Computed values

Hf4CuGe in I422, No. 97
functional: DFT (r2SCAN)
cell volume per atom: 18.9 A^3/atom

RbSrBi in P63/mmc
functional: r²SCAN+rVV10
cell volume per atom: 38.1 A^3/atom

AcBiTe in P4/nmm, No. 129
functional: optB86b-vdW
cell volume per atom: 34.8 A^3/atom

AcPt2 in P6/mmm, No. 191
functional: DFT (r2SCAN)
cell volume per atom: 24.6 A^3/atom

CsCdAs in P213
functional: DFT (PBE)
cell volume per atom: 35.4 A^3/atom

SrGaAsO in P63mc
functional: DFT (r2SCAN)
cell volume per atom: 20.7 A^3/atom

HoLu3 in P63/mmc, No. 194, treated as non-magnetic
functional: DFT (r2SCAN)
cell volume per atom: 29.8 A^3/atom

PbMnTeI2 in P3m1, No. 156
functional: r²SCAN+rVV10
cell volume per atom: 34.1 A^3/atom

YNi2Zn3 in P6/mmm, No. 191
functional: r²SCAN+rVV10
cell volume per atom: 14.9 A^3/atom

Na2SnSb2 in I-42d
functional: r²SCAN+rVV10
cell volume per atom: 32.0 A^3/atom

ZrCuSiAs in P4/nmm, No. 129
functional: r²SCAN+rVV10
cell volume per atom: 16.0 A^3/atom

Na6SnO5 in I4mm, No. 107
functional: hybrid DFT (HSE06)
cell volume per atom: 13.1 A^3/atom

Zr4CN3 in P4/mmm, No. 123, treated as non-magnetic
functional: DFT (r2SCAN)
cell volume per atom: 12.3 A^3/atom

CdZnGe2O6 in R3, No. 146
functional: hybrid DFT (HSE06)
cell volume per atom: 10.6 A^3/atom

RbTl2GaF6 in Fm-3m, No. 225
functional: DFT (r2SCAN)
cell volume per atom: 18.1 A^3/atom

graphane (CH) in P-3m1, No. 164
functional: r²SCAN+rVV10
cell volume per atom: 6.3 A^3/atom

Sc2Se3 in Immm, No. 71
functional: DFT (r2SCAN)
cell volume per atom: 24.5 A^3/atom

Tl2PdBr6 in R-3, No. 148
functional: r²SCAN+rVV10
cell volume per atom: 29.1 A^3/atom

LaRuC2 in Cmcm
functional: DFT (r2SCAN)
cell volume per atom: 14.3 A^3/atom

TlAlMo2O8 in P-3m1
functional: DFT (r2SCAN)
cell volume per atom: 16.5 A^3/atom

Ra3Pt2 in R-3m, No. 166
functional: DFT (r2SCAN)
cell volume per atom: 44.0 A^3/atom

Ca2PdH6 in Fm-3m, No. 225
functional: DFT (r2SCAN)
cell volume per atom: 10.4 A^3/atom

SrPd3Be in Pm-3m
functional: DFT (r2SCAN)
cell volume per atom: 17.3 A^3/atom

TlHoS2 in R-3m, No. 166
functional: r²SCAN+rVV10
cell volume per atom: 25.4 A^3/atom

PaSb2 in P4/nmm
functional: r²SCAN+rVV10
cell volume per atom: 27.0 A^3/atom

ordered InTe0.5Se0.5 in P-6m2, No. 187
functional: r²SCAN+rVV10
cell volume per atom: 32.5 A^3/atom

Li2HgCl2 in I4/mmm, No. 139
functional: r²SCAN+rVV10
cell volume per atom: 20.7 A^3/atom

L12 Fe3Ge
functional: DFT (r2SCAN)
cell volume per atom: 12.3 A^3/atom
experiment: Fe3Ge (P63/mmc): volume 12.21 Å³/atom (diffraction)

Y4Ag3Si in P4/mmm, No. 123
functional: DFT (r2SCAN)
cell volume per atom: 23.3 A^3/atom

SrY3As3 in P4/mmm, No. 123
functional: r²SCAN+rVV10
cell volume per atom: 28.6 A^3/atom

chalcopyrite LiAlTe2
functional: DFT (r2SCAN)
cell volume per atom: 30.2 A^3/atom

RbCaI3 in R-3, No. 148
functional: r²SCAN+rVV10
cell volume per atom: 46.3 A^3/atom